With r2SCAN meta-GGA, we obtain for Lu8Y7GaO16(O2)8 in Cm a volume of 12 Å³/atom.

With r2SCAN meta-GGA, we obtain for L21 FeRu₂Si a shear modulus of 137 GPa and a Young's modulus of 352 GPa.

Calculations on Pt₄Rh₅ (100) in I4/mmm with r2SCAN meta-GGA yield a work function of 4.8 eV.

With GGA-PBEsol, we obtain for Ba8Sr7Bi8In8VO48 in P1 (remark: the magnetic order is undecided) a largest atomic moment of 0.11 μB, a magnetisation of 0.01 T and a size of the spin polarisation at Fermi level of 11 %.

Calculations on B20 RhGe in P213 (face: (1 0 0), rich: Ge) with r2SCAN meta-GGA yield a surface energy of the lowest termination of (100) at the Ge-rich limit of 1.15 J/m² and a work function of the lowest termination of (100) at the Ge-rich limit of 4.64 eV.

With r2SCAN+rVV10, we obtain for AgAu₂InSb₂ in Cmcm a density of 10.37 g/cm³, an energy above competing phases of 91 meV/atom, a cohesive energy of 3.20 eV/atom and a states at Fermi level of 0.33 per eV per atom.

With r2SCAN+U, we obtain for nickel orthotitanate in Fd-3m a formation energy of -2.1 eV/atom.

With the study of a defect (r2SCAN, against HSE06's band edges), we obtain for the Hᵢ defect in CdCu₂SSe₃Sn in Cm a defect's formation energy in mid-gap, under the growth that favours it of 1.30 eV.

With HSE06 hybrid DFT, we obtain for B₂C₂Ca in I4/mcm a complexity factor of the electrons in HSE06 of 2.3, an electron mass in HSE06, in the lightest direction of 0.51 mₑ, an electron mass in HSE06, in the heaviest direction of 0.61 mₑ, an assured complexity factor of the electrons in HSE06 of 2.3, an assured density-of-states mass of the electrons in HSE06 of 1.00 mₑ and a least vertical distance from the electrons' band to the next, near its edge, in HSE06, up to 5 eV of 3.00 eV.

Calculations on InIrZn in Pmmm with r2SCAN meta-GGA yield a formation energy of -0.3 eV/atom.

In the lab, NaSCN (Pnma) shows a volume of 19.36 Å³/atom (diffraction). Calculations on sodium rhodanide in Pnma with r2SCAN+rVV10 yield a volume of 18 Å³/atom.

With r2SCAN meta-GGA, we obtain for Sm3AgN in Pm-3m a shear modulus of 33 GPa and a Young's modulus of 87 GPa.

Experiment gives BeSe (F-43m) a bulk modulus of 92.2 GPa. With r2SCAN+rVV10, we obtain for zinc-blende beryllium selenide in F-43m a bulk modulus of 81 GPa.

With r2SCAN meta-GGA, we obtain for AsFePd₅ in P4/mmm a density of 10.27 g/cm³, an energy above competing phases of -20 meV/atom, a cohesive energy of 4.31 eV/atom and a states at Fermi level of 0.26 per eV per atom.

Calculations on Ag₃F₇In in C2/c with r2SCAN+rVV10 yield a formation energy of -1.8 eV/atom.

Calculations on CoGeHf in Pnma with r2SCAN meta-GGA yield a density of 11.35 g/cm³, an energy above competing phases of -75 meV/atom, a cohesive energy of 5.62 eV/atom and a states at Fermi level of 0.41 per eV per atom.